Computed values

TiZrN2 [C2/m], -0.8% uniaxial strain along [010]
functional: PBEsol
mean atomic volume: 10.6 Å3/atom

TlLaSeTe [P$\bar{6}$m2]
functional: PET-MAD-S 1.6 (machine-learned potential)
mean atomic volume: 35.5 Å3/atom

GaZn$_2$Y$_3$ [P$\bar{3}$m1], (0001) in-plane biaxial strain of +1.6%
functional: HSEsol
mean atomic volume: 22.8 Å3/atom

gamma-Sn$_2$Bi$_2$O$_7$
functional: r²SCAN
mean atomic volume: 13.7 Å3/atom

Sc5Ga3N8 [C222]
functional: PBEsol
mean atomic volume: 10.6 Å3/atom

Ag$_5$Si [Amm2]
functional: SCC-DFTB (tight binding)
mean atomic volume: 18.9 Å3/atom

PtCo$_6$Ir [P$\bar{6}$m2]
functional: LDA
mean atomic volume: 11.1 Å3/atom

ordered Cd$_{0.75}$Hg$_{0.25}$Se [Pm$\bar{3}$m]
functional: PBEsol
mean atomic volume: 22.4 Å3/atom

ordered Hf$_{0.5}$Zr$_{0.5}$Se$_3$ [Pm]
functional: rev-vdW-DF2
mean atomic volume: 23.6 Å3/atom

Pb$_3$SeTe$_2$ [P$\bar{3}$m1]
functional: r²SCAN
mean atomic volume: 33.0 Å3/atom

Co$_7$Rh [P$\bar{6}$m2], (11$\bar{2}$0) in-plane biaxial strain of +1.2%
functional: PBEsol
mean atomic volume: 11.1 Å3/atom

CdK$_2$SiTe$_4$ [Fmm2], (010) in-plane biaxial strain of +0.75%
functional: PET-OMAD-S (machine-learned potential)
mean atomic volume: 31.9 Å3/atom

AlNi$_6$Mn [P4/mmm]
functional: PBEsol
mean atomic volume: 10.8 Å3/atom

HgZr$_4$ [C2/m]
functional: SOGGA
mean atomic volume: 21.6 Å3/atom

RuNiCu$_6$Rh$_4$ [P$\bar{1}$]
functional: r²SCAN
mean atomic volume: 12.5 Å3/atom

Ag2SiS2Se [Imm2]
functional: PBEsol
mean atomic volume: 21.8 Å3/atom

Zr4In2AlGa [Cmmm], -2% biaxial strain in the (001) plane
functional: HSE06
mean atomic volume: 19.9 Å3/atom

C$_{22}$H$_8$NiO$_6$S$_{12}$ [P2$_1$/c], at 3 GPa
functional: MACE-MPA-0+D3(BJ) (machine-learned potential)
remark: doubtful: it relaxed to a cell whose proportions differ from the given one's by over 8%
mean atomic volume: 12.9 Å3/atom
experimental value: C22H8NiO6S12 (P21/c) at ambient pressure: volume 14.38 Å³/atom (290 K, diffraction)

Mo$_8$Nb$_2$Ta [C2/m]
functional: r²SCAN
mean atomic volume: 16.2 Å3/atom

Ga$_7$PAs$_2$Sb$_4$ [R3m]
functional: PBEsol
mean atomic volume: 25.7 Å3/atom

Pt$_8$Nb$_3$Hf [Immm]
functional: r²SCAN
mean atomic volume: 16.5 Å3/atom

TaBaO$_3$ [Pm$\bar{3}$m]
functional: PBEsol
mean atomic volume: 13.5 Å3/atom

Al$_4$Ga$_2$P$_5$As [Cm], (001) in-plane biaxial strain of +1%
functional: r²SCAN
mean atomic volume: 21.0 Å3/atom

In$_3$Sr$_7$O$_2$ [Cmmm], ε_[100] = -1%, uniaxial
functional: MACE-MPA-0 (machine-learned potential)
mean atomic volume: 28.9 Å3/atom

C$_4$HN$_5$ [P2$_1$/c], (010) in-plane biaxial strain of +0.8%
functional: r2SCAN+D3(BJ)
mean atomic volume: 12.3 Å3/atom
experimental value: unstrained C4HN5 (P21/c): volume 12.52 Å³/atom (110 K, diffraction)

CuNi$_2$Te$_6$ [C2/m]
functional: r2SCAN+D3(BJ)
mean atomic volume: 22.6 Å3/atom

C14 Cr$_2$Ti, (10$\bar{1}$0) in-plane biaxial strain of -0.75%
functional: PBEsol
mean atomic volume: 12.9 Å3/atom
experimental value: unstrained Cr2Ti (P63/mmc): volume 14.05 Å³/atom (diffraction)

CoRu$_8$Nb$_2$Ta [Cm], (001) in-plane biaxial strain of -0.5%
functional: PBEsol
mean atomic volume: 13.9 Å3/atom

Na2TlNbO4 [I-42m], +2% biaxial strain in the (110) plane
functional: MACE-MPA-0+D3(BJ) (machine-learned potential)
mean atomic volume: 17.1 Å3/atom

Ga$_4$NP$_2$As [P3m1], P3m1 configuration, 10% heteroatomic pairs
functional: r²SCAN
mean atomic volume: 18.6 Å3/atom

SnCu$_5$ [Cmmm]
functional: PBEsol
mean atomic volume: 13.0 Å3/atom

Al$_3$NiPd$_2$Zr$_3$ [P$\bar{6}$2m], ε_[11$\bar{2}$0] = -0.5%, uniaxial
functional: SevenNet-0 (machine-learned potential)
remark: doubtful: it relaxed to a cell whose proportions differ from the given one's by over 8%
mean atomic volume: 17.4 Å3/atom